MgHN (Ama2, No. 40), phosphorus-on-nitrogen substitution, 1 of 16 replaced
functional: evGW0@r²SCAN
computed largest energy gap near the Fermi level: 4.381 eV
computed occupied-unoccupied gap: 4.381 eV

Rb2MnCl4 (I4/mmm), I substituting for Cl (next to 1 Mn), 1 in 16
functional: RS-DDH
computed largest energy gap near the Fermi level: 6.213 eV
computed occupied-unoccupied gap: 6.213 eV
net spin magnetisation per cell: 0.000 μ_B
maximum site-projected spin moment: 4.611 μ_B

NbOsSb (F-43m, No. 216)
functional: hybrid DFT (HSE06)
computed largest energy gap near the Fermi level: 0.976 eV
computed occupied-unoccupied gap: 0.976 eV

Ga2PBi (I-42d, No. 122), neutral phosphorus-on-bismuth antisite, supercell of 32 atoms
functional: HSEsol
computed largest energy gap near the Fermi level: 0.380 eV
computed occupied-unoccupied gap: 0.380 eV

In2GaAlAs4 (I-42m, No. 121), neutral interstitial indium, supercell of 40 atoms
functional: TASK
computed largest energy gap near the Fermi level: 1.385 eV
computed occupied-unoccupied gap: 0.000 eV

calcium stannate (CaSnO3) (Pnma, No. 62), iron-on-tin substitution, 1 of 8 replaced
functional: DFT (r2SCAN)
computed largest energy gap near the Fermi level: 0.969 eV
computed occupied-unoccupied gap: 0.462 eV
experiment: undoped CaSnO3 (Pnma): band gap = 4.4 eV (powder, diffuse reflectance)

Ta2VO6 (P4_2/mnm, No. 136), cobalt-on-tantalum substitution, 1 of 8 replaced
functional: r²SCAN-L
remark: not the ground state; doubtful
computed largest energy gap near the Fermi level: 0.304 eV

cesium uranate (Cs2UO4) (Cmmm, No. 65), neutral uranium vacancy, supercell of 28 atoms
functional: PBE0
remark: doubtful
computed largest energy gap near the Fermi level: 2.126 eV

sodium aurate (NaAuO2) (Cmcm, No. 63), neutral interstitial oxygen, supercell of 48 atoms
functional: r²SCAN+D3(BJ)-ATM
computed largest energy gap near the Fermi level: 1.560 eV
computed occupied-unoccupied gap: 1.560 eV

Mo4SSeTe6 (Cm, No. 8)
functional: rVV10
computed largest energy gap near the Fermi level: 0.323 eV
computed occupied-unoccupied gap: 0.323 eV

CuBiSeTe, sheet
functional: hybrid DFT (HSE06)
computed largest energy gap near the Fermi level: 0.887 eV
computed occupied-unoccupied gap: 0.887 eV

beta-Ge3N4 (P63/m), Te substituting for Ge, 1 in 12
functional: hybrid DFT (HSE06)
computed largest energy gap near the Fermi level: 2.108 eV
computed occupied-unoccupied gap: 2.108 eV

LiSrBi (P4/nmm, No. 129), zinc-on-lithium substitution, 1 of 8 replaced
functional: HLE17
computed largest energy gap near the Fermi level: 0.334 eV
computed occupied-unoccupied gap: 0.000 eV

NaZnP (P63/mmc)
functional: DD-RSH-CAM
computed largest energy gap near the Fermi level: 2.115 eV
computed occupied-unoccupied gap: 2.115 eV

monoclinic stannous fluoride, neutral interstitial hydrogen atom, supercell of 48 atoms
functional: hybrid DFT (HSE06)
remark: doubtful: a hybrid seldom loses a moment, so this one has probably kept a false state from its start
computed largest energy gap near the Fermi level: 3.015 eV
computed occupied-unoccupied gap: 0.000 eV
net spin magnetisation per cell: 0.000 μ_B
maximum site-projected spin moment: 0.000 μ_B

B1 lead sulfide
functional: TASK
computed largest energy gap near the Fermi level: 1.510 eV
computed occupied-unoccupied gap: 1.510 eV
experiment: band gap = 0.41 eV (powder, diffuse reflectance)

CdInAlSe4 (I-4, No. 82), phosphorus-on-selenium substitution, 1 of 20 replaced
functional: DD-RSH-CAM
computed largest energy gap near the Fermi level: 2.259 eV
computed occupied-unoccupied gap: 2.259 eV
net spin magnetisation per cell: 1 μ_B
maximum site-projected spin moment: 0.374 μ_B

MgCd2HgS4 (Pm, No. 6), bismuth-on-magnesium substitution, 1 of 4 replaced
functional: r²SCAN-L
computed largest energy gap near the Fermi level: 1.426 eV
computed occupied-unoccupied gap: 0.000 eV

HfZrSn2S8 (I-4m2), neutral Hf-on-Sn antisite (site 1 of 2), 24-atom cell
functional: hybrid DFT (HSE06)
computed largest energy gap near the Fermi level: 2.336 eV
computed occupied-unoccupied gap: 2.336 eV

Mg3ZnSn2O8 (Imm2, No. 44), neutral zinc-on-magnesium antisite (4-fold site), supercell of 28 atoms
functional: r²SCAN+D3(BJ)-ATM
computed largest energy gap near the Fermi level: 2.992 eV
computed occupied-unoccupied gap: 2.992 eV

CsVCl6 (F-43m, No. 216), tin-on-vanadium substitution, 1 of 4 replaced
functional: DFT (r2SCAN)
remark: doubtful: the moment doesn't fit the electron count, so bands are partly filled on this k-mesh
computed largest energy gap near the Fermi level: 1.052 eV
computed occupied-unoccupied gap: 0.000 eV

Cd4Sn5GeO16 (P-1, No. 2), neutral oxygen vacancy (site 5 of 8), supercell of 26 atoms
functional: DD-RSH-CAM+SOC
computed largest energy gap near the Fermi level: 2.799 eV
computed occupied-unoccupied gap: 2.799 eV

tetragonal perovskite potassium niobate
functional: DD-r²SCANH
computed largest energy gap near the Fermi level: 3.509 eV
computed occupied-unoccupied gap: 3.509 eV

fergusonite yttrium niobate (C2/c, No. 15), potassium-on-yttrium substitution, 1 of 4 replaced
functional: r²SCAN+rVV10
computed largest energy gap near the Fermi level: 2.942 eV
computed occupied-unoccupied gap: 0.000 eV
experiment: undoped YNbO4 (C2/c): band gap = 4.4 eV (transmittance)